First-principles data

rhombohedral Zr4CN3 (R-3m), at 9 GPa by r²SCAN -> lowest optical phonon frequency at Γ (imaginary shown as negative) 130.9 cm⁻¹
Au (Fm-3m), +1.5% biaxial strain in the (111) plane by SevenNet-0 (machine-learned potential) -> volume 18.2 Å³ per atom; vs lab value: unstrained Au (Fm-3m): volume 16.96 Å³/atom (diffraction)
triclinic RbMgAsBrCl5 (P1) by LDA -> formation energy from the elements -1.52 eV/atom
tetragonal Nb2RuAg (P4/mmm) by HISS -> Debye temperature ΘD from the average sound velocity 364.5 K
CB4Cl6O (R3m), at 3 GPa by r2SCAN+D3(BJ) (remark: without LO-TO splitting) -> highest-frequency Γ mode without LO–TO splitting 2217 cm⁻¹
tetragonal InGa4As5 (I-4m2) by PET-OMat-S (machine-learned potential) (remark: without LO-TO splitting) -> highest-frequency Γ mode without LO–TO splitting 258 cm⁻¹
cubic antiperovskite Ca3GeO, at 2 GPa by HSE06 -> calculated bandgap energy 0.49 eV; vs lab value: Ca3GeO (Imma) at ambient pressure: band gap 0.8 eV (powder, diffuse reflectance)
2H-TaSe2 (P63/mmc), +1.6% uniaxial strain along [1-100] by HSE06+D3(BJ) -> volume 20.9 Å³ per atom; vs lab value: unstrained TaSe2 (P63/mmc): volume 21.58 Å³/atom (diffraction)
hexagonal Sc2PBi (P63/mmc), at 1.5 GPa by WC -> mean density of states in a window of roughly ±0.2 eV centred on EF 0.529 states/eV per atom
rhombohedral Sr2PtPd3 (R-3m) by PET-MAD-S 1.6 (machine-learned potential) (remark: without LO-TO splitting) -> highest-frequency Γ mode without LO–TO splitting 209 cm⁻¹
monoclinic CuCdAlS3 (Cm) by SOGGA -> electron band mass 0.16 m_0
Sc5GaN6 (Cm) by PBEsol -> K0 152 GPa
9R-barium ruthenate (R-3m) by LDA -> mean density of states in a window of roughly ±0.4 eV centred on EF 0.578 states/eV per atom
cubic Hg3MgS4 (P-43m) by MS1 -> formation energy from the elements -0.48 eV/atom
orthorhombic BSeF (Amm2) by rVV10 -> electron band mass 0.59 m_0
rhombohedral VMoF6 (R-3), +2.25% uniaxial strain along [11-20] by r²SCAN -> net magnetization 0.62 μB per atom